First-principles data

A-type Lu₂O₃, +1.5% equibiaxial strain in (0001)
functional: PBE+D3
computed band gap: 3.7 eV
lab value: unstrained Lu2O3 (Ia-3): band gap 5.79 eV (optical spectra)

orthorhombic N2 Nb1 V1 (Pmm2)
functional: PET-OMat-S (machine-learned potential)
volume per atom: 10 Å³/atom

Ba2BiTaO6 (I4/m)
functional: r2SCAN
volume per atom: 16 Å³/atom

NbS2Cl2 (C2/m), -3.6% uniaxial strain along [001]
functional: HSE06@PBE
computed band gap: 2.2 eV
lab value: unstrained NbS2Cl2 (C2/m): band gap 1.89 eV (single crystal, 298 K, indirect, optical absorption)

TlAlO2 (Fd-3m)
functional: LDA
computed smallest valence-to-conduction band gap at the same k-point: 2.297 eV

rhombohedral Hg5 S3 Te2 (R3m)
functional: r2SCAN
remark: without LO-TO splitting
highest optical phonon frequency at Γ: 266 cm-1

trigonal Cd1 Mg1 S1 Se1 (P3m1)
functional: r²SCAN+D3(BJ)
computed smallest valence-to-conduction band gap at the same k-point: 2.276 eV

macedonite (PbTiO₃), -1% equibiaxial strain in (001)
functional: SCAN
computed band gap: 2.1 eV

ScZrGa2 (Pmmm)
functional: PBEsol
N(E) within ~0.2 eV of EF: 0.796 states/eV per atom
Fermi velocity averaged over the Fermi surface: 3.424 10⁵ m/s

trigonal Al1 N6 Sc5 (P31m)
functional: r2SCAN
effective mass of electrons: 0.49 m₀

tetragonal Ge1 O2 Sn1 (P4/nmm), -0.8% equibiaxial strain in (001)
functional: rev-vdW-DF2
mh* (harmonic average over directions): 1.203 m₀
strain energy Es: 1.494 meV/atom
average in-plane normal stress (+ tensile, − compressive): -1.629 GPa

BiSbI6, sheet, +1% uniaxial strain along a shortest lattice vector
functional: PET-OMat-S (machine-learned potential)
strain energy Es: 0.205 meV/atom
uniaxial stress as force per unit width (positive for tension): 0.098 N/m